trigonal Cs6OTe2 (P-3m1, trigonal) was studied in r2SCAN, where its mean atomic volume equals 43.0 A^3/atom.
Within PBEsol, rhombohedral In6GaSb2As5 (R3m, rhombohedral) is found to have a lowest zone-center optical phonon frequency (negative if imaginary) of 22.60 cm^-1, a lattice thermal conductivity at 300 K, averaged over x, y and z of 9.709 W/mK, a phonon thermal conductivity perpendicular to the c-axis at 300 K of 10.40 W/mK and a lattice thermal conductivity (κ_xx + κ_yy + κ_zz)/3 at 300 K with one isotope per element of 9.743 W/mK.
Within PBEsol, half-Heusler LiZnP (remark: without LO-TO splitting) is found to have a top zone-centre optical mode of 380 cm^-1. As measured, it has a highest zone-centre phonon of 363 cm⁻¹ (Raman scattering).
rhombohedral ordered AlAs0.2Sb0.8 (R3m, rhombohedral) (external pressure of 1.5 GPa) was studied in HSE06, where its calculated band gap equals 1.13 eV.
Within rMS-RPBEl, MoW3 (P2/m) is found to have a N(E) within ~0.2 eV of E_F of 0.469 states/eV per atom and an average band velocity magnitude at E_F of 7.578 10⁵ m/s.
Within HSE06, Pb3Hg2SSe4 (R3m) is found to have a calculated band gap of 0.78 eV.
Within r2SCAN, trigonal FrK2F3 (P-3m1, trigonal) (-1.2% strain applied along the [0001] axis) is found to have a calculated minimum vertical band gap of 6.072 eV.
Within MACE-MPA-0 (machine-learned potential), MoW3Ir2Cu2 (C222) is found to have an E_f of 0.07 eV per atom.
Within MS2, tetragonal ordered BeSe0.4Te0.6 (I-4m2, tetragonal) is found to have a calculated minimum vertical band gap of 2.315 eV.
tetragonal CdZn5S6 (P-4m2, tetragonal) was studied in PBEsol, where its calculated band gap equals 1.77 eV.
monoclinic Cs2K2GaI5 (C2, monoclinic) was studied in PBEsol, where its mean high-frequency relative permittivity equals 3.413 and its long-wavelength refractive index n_∞ averaged over polarisation directions equals 1.847.
SrYPb4 (I-4m2) was studied in HSE06, where its mean atomic volume equals 33.4 A^3/atom.
trigonal Hf2PtSe6 (P-3m1, trigonal) (at the lattice parameters of Hf2PtS6) was studied in SCAN, where its calculated band gap equals 0.00 eV.
cubic NaLaAuSb (F-43m, cubic) was studied in WC, where its reciprocal of the direction-averaged inverse hole effective mass equals 0.466 m_e.
Within SOGGA11, tetragonal B2PAs (P-4m2, tetragonal) is found to have a mean atomic volume of 12.5 A^3/atom.
Within DD-RSH-CAM, LiBeAs (P63/mmc) is found to have a calculated band gap of 1.97 eV.